DFT results

## tetragonal ZrSiO4 (zirconium orthosilicate) (P-4m2)
PBE results
theoretical minimum vertical band gap: 2.404 eV

## trigonal Mo3HfN4 (P-3m1), -4.5% biaxial strain in (0001), no Poisson relaxation
SevenNet-0 (machine-learned potential) results
energy difference ΔE with respect to the unstrained lattice: 107.8 meV/atom
avg. in-plane stress (+ = tension): -44.30 GPa

## lonsdaleite silicon, under biaxial strain of -0.75% in the (0001) plane
modified Tersoff (force field) results
remark: without LO-TO splitting
highest phonon wavenumber at q = 0 (without LO–TO splitting): 624 cm^-1
measured: unstrained Si (4-layer polytype, P63/mmc): highest zone-centre phonon = 516 cm⁻¹ (powder, Raman at room temperature)

## orthorhombic LaF3 (lanthanum trifluoride) (Pnma), +1% [100] uniaxial strain
PBEsol results
remark: doubtful: the result may have an error that comes from the set-up or the analysis
harmonic average of the effective mass of holes over crystal directions: 8.391 mₑ

## face-centered cubic palladium
TPSS results
density of electronic states g(E) within roughly 0.2 eV on either side of the Fermi level: 2.195 states/eV per atom
average vF: 2.800 10⁵ m/s

## δ′-niobium mononitride
PBE results
remark: doubtful: it includes the strain energy of another functional's geometry
E_form: -1.1 eV/atom
measured: NbN (hexagonal): formation enthalpy = -56.8 kcal/mol

## trigonal VSeTe (P-3m1)
rev-vdW-DF2 results
magnetic moment per atom: 0.3 μB per atom

## Co2SbAsS2 (P21), -1.6% biaxial strain in the (001) plane
PET-MAD-S 1.6 (machine-learned potential) results
volume per atom: 15 Å^3/atom

## InGa3Al2N6 (P3m1)
PBEsol results
unit-cell parameter a: 3.204 angstrom
unit-cell parameter c: 15.82 angstrom
ρ: 5.456 g cm⁻³
average distance from each atom to its closest neighbor: 1.933 angstrom

## LaVO3 (Pnma)
PBEsol results
magnetic moment per atom: 0.4 μB per atom

## cubic FeMnSr2O6 (Fm-3m)
PBE results
remark: doubtful
density of electronic states g(E) within roughly 0.2 eV on either side of the Fermi level: 0.243 states/eV per atom
DOS spin polarization near EF: 60.64 %

## tetragonal Pb4P (I4/mmm)
PBE results
E_form: 0.1 eV/atom

## trigonal B2NP (P3m1), at 6 GPa
r2SCAN+D3(BJ) results
density of electronic states g(E) within roughly 0.4 eV on either side of the Fermi level: 0.215 states/eV per atom

## monoclinic ZnMg5O6 (P2/m), shear strain of +2.25% between the [001] and [100] directions
rigid-ion Morse (force field) results
energy difference ΔE with respect to the unstrained lattice: 1.473 meV/atom
shear stress component: 2.209 GPa

## orthorhombic MoTiSi4 (Amm2), under biaxial strain of -1.2% in the (100) plane
SevenNet-l3i5 (machine-learned potential) results
energy difference ΔE with respect to the unstrained lattice: 1.609 meV/atom
avg. in-plane stress (+ = tension): -1.478 GPa

## CuPt-ordered Ga0.5Al0.5As (R3m)
PBEsol results
unit-cell parameter a: 4.012 angstrom
unit-cell parameter c: 19.65 angstrom
ρ: 4.483 g cm⁻³
average distance from each atom to its closest neighbor: 2.456 angstrom

## rhombohedral CoPdOTe (R3m)
PBEsol results
E_form: -0.2 eV/atom

## TiTaO4 (P-4m2)
PBEsol results
lowest optical phonon frequency at Γ (imaginary shown as negative): -182.3 cm^-1

## tetragonal Al10CoTi5 (P4mm)
r2SCAN results
theoretical Eg: 0.0 eV

## trigonal WMo2Zr3N6 (P3m1)
PBEsol results
E_form: -1.0 eV/atom

## AlNb2C MAX phase, under biaxial strain of -3% in the (11-20) plane
PBEsol results
density of electronic states g(E) within roughly 0.2 eV on either side of the Fermi level: 0.386 states/eV per atom

## CO2 (P6222)
MACE-MPA-0 (machine-learned potential) results
lowest optical phonon frequency at Γ (imaginary shown as negative): -243.3 cm^-1

## cubic MgAg2Sc (Fm-3m), under biaxial strain of -1.2% in the (110) plane
PBE results
density of electronic states g(E) within roughly 0.2 eV on either side of the Fermi level: 0.719 states/eV per atom
average vF: 4.873 10⁵ m/s
energy difference ΔE with respect to the unstrained lattice: 2.791 meV/atom
avg. in-plane stress (+ = tension): -1.954 GPa

## ZrHfTi2O8 (P-1), -1% biaxial strain in the (001) plane
PBE results
maximum distance from Ti to its first-shell neighbors: 2.020 angstrom
out-of-plane strain normal to (001): 0.755 %

## ScGe2SbS5 (P3m1)
GW (G0W0 from PBEsol) results
theoretical minimum vertical band gap: 1.019 eV

## cubic perovskite potassium nickel trifluoride, +1.5% biaxial strain in (001), no Poisson relaxation
MACE-MPA-0 (machine-learned potential) results
remark: not the ground state
lowest optical phonon frequency at Γ (imaginary shown as negative): 120.3 cm^-1

## orthorhombic CdCl2 (cadmium(II) chloride) (Pnnm)
rSCAN results
remark: doubtful: it includes the strain energy of another functional's geometry
E_form: -1.3 eV/atom
measured: CdCl2 (R-3m): formation enthalpy = -389 kJ/mol (298 K)

## monoclinic ordered Ge0.5Si0.5O2 (C2)
PBEsol results
unit-cell parameter a: 8.913 angstrom
lattice parameter b: 5.043 angstrom
unit-cell parameter c: 8.423 angstrom
ρ: 2.890 g cm⁻³
cell angle beta (conventional cell): 90.95 °

## trigonal Ga2PbH2 (P-3m1)
r2SCAN results
E_form: 0.2 eV/atom

## β-NaFeO2-type magnesium tin nitride
PBEsol results
ρ: 5.099 g cm⁻³
average distance from each atom to its closest neighbor: 2.072 angstrom
unit-cell parameter a: 5.911 angstrom
lattice parameter b: 6.882 angstrom
unit-cell parameter c: 5.476 angstrom
⟨d⟩ from the Sn site to its 4 NNs: 2.071 angstrom

## SnS2 (tin(IV) sulfide), free-standing 2D crystal
HSE06 results
theoretical Eg: 2.4 eV

## monoclinic AlGa2ScN4 (Pm)
PBEsol results
⟨d⟩ from the Sc site to its 4 NNs: 2.057 angstrom